First-principles data

Calculations on Al2 Ga1 In1 N4 [Cm] with GGA-PBE yield a harmonic average of the effective mass of holes over crystal directions of 0.534 m_e.
Calculations on CuGa2SiN4 [P-6m2] (+0.75% biaxial strain in the (0001) plane) with GGA-PBEsol yield a calculated electronic band gap of 0.00 eV.
Calculations on VMoN$_{2}$ [#187] with PET-OMAD-S (machine-learned potential) yield a volume of 9.1 Å³/atom.
With r²SCAN, we obtain for Ga$_{2}$Al$_{4}$SbAs$_{5}$ [#156] a harmonic average of the effective mass of holes over crystal directions of 0.274 m_e.
With r²SCAN, we obtain for WReS$_{4}$ [#8] a density of states N(E) averaged over approximately E$_{F}$ ± 0.2 eV of 0.446 states/eV per atom.
With LDA, we obtain for HfZr$_{3}$O$_{8}$ [#38] (-3% biaxial strain in the (001) plane) a calculated electronic band gap of 4.13 eV.
With SevenNet-0 (machine-learned potential), we obtain for NaLaZr2O6 [P4/mmm] an elastic modulus C$_{44}$ of 52.09 GPa, a Poisson's ratio (Voigt–Reuss–Hill average) of 0.312, an aggregate compressional wave velocity V$_{P}$ of 7.082 km s⁻¹, a speed of sound (shear waves, polycrystal) of 3.702 km s⁻¹ and a θ$_{D}$ from the mean sound velocity of 506.8 K.
Calculations on Sr$_{2}$IrNiO$_{6}$ [#87] (at 8 GPa) with GGA-PBE yield a ΔV/V of -4.984 %.
With PET-OMAD-S (machine-learned potential), we obtain for Ag$_{6}$SiSb [#25] (remark: without LO-TO splitting) a highest phonon wavenumber at q = 0 (without LO–TO splitting) of 176 cm^-1.
Calculations on B1 rubidium fluoride (-3% biaxial strain in the (110) plane, other dimensions held) with GLLB-SC yield a calculated minimum direct band gap of 11.48 eV. When unstrained RbF (Fm-3m) is measured, the band gap is 10.3 eV.
Calculations on LaLuB6C6 [R3m] with PET-OMat-S (machine-learned potential) (remark: doubtful: it relaxed to a cell whose proportions differ from the given one's by over 8%) yield an E$_{form}$ of -0.09 eV/atom.
With GGA-PBEsol, we obtain for La$_{3}$FeAl$_{2}$O$_{9}$ [#123] a net magnetic moment μ of 0.16 Bohr magnetons per atom.